Simulation summary

Compound & Space group & Theory & Remark & Result & lab value \\
\hline
ZnGaAlO4 & Imma & HSE06 & - & calculated least direct gap 5.17 eV; density 5.43 g/cm³; energy above competing phases 7 meV/atom & - \\
SrLaInO4 & Pca21 & HSE06 & - & calculated least direct gap 4.31 eV; calculated band gap with spin-orbit coupling 4.31 eV & - \\
Sr3GaN3 & P63/m & HSEsol & - & calculated least direct gap 1.55 eV; calculated band gap with spin-orbit coupling 1.45 eV; density 4.79 g/cm³; energy above competing phases -18 meV/atom & density = 4.616 g/cm³ (hexagonal, 235 K, calculated from X-ray cell) \\
SrPb3S4 & R-3m & HSE06 & - & calculated least direct gap 1.43 eV & - \\
CuAu-type copper gallium ditelluride & - & HSE06 & - & calculated least direct gap 0.73 eV; density 5.84 g/cm³ & CuGaTe2 (chalcopyrite, I-42d): band gap = 1.23 eV, density = 5.99 g/cm³ \\
Mn2Ti3O8 & C2/m & HSE06 & - & calculated least direct gap 3.18 eV; density 4.33 g/cm³; energy above competing phases 30 meV/atom & - \\
tetragonal lanthanum orthoniobate & - & HSE06 & - & calculated least direct gap 5.91 eV; density 5.80 g/cm³; energy above competing phases -84 meV/atom & LaNbO4 (monoclinic fergusonite, C2/c): band gap = 4.35 eV (powder, UV-vis diffuse reflectance); LaNbO4 (monoclinic, C2/c): density = 5.906 g/cm³ (powder, X-ray density, XRD unit cell) \\
LiBi3S5 & C2/m & HSE06 & - & calculated least direct gap 1.77 eV; calculated band gap with spin-orbit coupling 1.02 eV & - \\
AgHg2GaS4 & I-42m & r2SCAN & - & calculated least direct gap 0.52 eV & - \\
δ-Ce11O20 & - & HSE06 & - & calculated least direct gap 0.08 eV & - \\
SrGeO3 & P-1 & HSE06 & - & calculated least direct gap 5.25 eV; calculated band gap with spin-orbit coupling 5.25 eV & SrGeO3 (cubic perovskite, Pm-3m): smallest direct gap = 3.5 eV, band gap = 2.8 eV \\
pyrite RuS2 & Pa-3 & HSE06+D3 & - & calculated least direct gap 2.37 eV; calculated band gap with spin-orbit coupling 1.85 eV; density 6.44 g/cm³; energy above competing phases -641 meV/atom & smallest direct gap = 1.85 eV, band gap = 1.4 eV, density = 6.14 g/cm³ (C2 type) \\
TbCuOS & P4/nmm & HSE06 & 4f levels left out & calculated least direct gap 2.73 eV; calculated band gap with spin-orbit coupling 2.72 eV & - \\
Sr2Ac2O5 & Cmce & HSE06 & - & calculated least direct gap 4.98 eV; calculated band gap with spin-orbit coupling 4.85 eV; density 7.69 g/cm³; energy above competing phases 105 meV/atom & - \\
AgZn2O(BO3) & P21/c & HSE06 & - & calculated least direct gap 2.69 eV; calculated band gap with spin-orbit coupling 2.64 eV & - \\
Zn4BeS5 & I-4m2 & HSE06 & - & calculated least direct gap 3.81 eV & - \\
zirconium(IV) pyrophosphate (ZrP2O7) & Pnnm & HSE06 & - & calculated least direct gap 6.11 eV; calculated band gap with spin-orbit coupling 6.11 eV & - \\
Ba2Bi2O5 & P21/c & HSE06 & - & calculated least direct gap 3.10 eV; density 7.46 g/cm³; energy above competing phases 28 meV/atom & - \\
Ag3SbTe2S2 & C2 & HSE06 & - & calculated least direct gap 0.97 eV; calculated band gap with spin-orbit coupling 0.98 eV & - \\
AlSb2Se2Cl4 & P-1 & HSE06 & - & calculated least direct gap 1.75 eV & - \\
ordered BeTe0.75Se0.25 & I-42m & HSE06 & - & calculated least direct gap 2.74 eV & - \\
Cu2Al2SeS3 & C2 & HSE06 & - & calculated least direct gap 2.86 eV; calculated band gap with spin-orbit coupling 2.85 eV; density 3.80 g/cm³; energy above competing phases 6 meV/atom & - \\
potassium tellurate(VI) (K2TeO4) & I4/mmm & HSE06 & - & calculated least direct gap 3.80 eV & - \\
indium(II) selenide (InSe) & Pnnm & HSE06 & - & calculated least direct gap 2.01 eV; calculated band gap with spin-orbit coupling 1.58 eV & InSe (hexagonal layered): smallest direct gap = 1.4 eV; InSe (phase not stated): band gap = 1.25 eV \\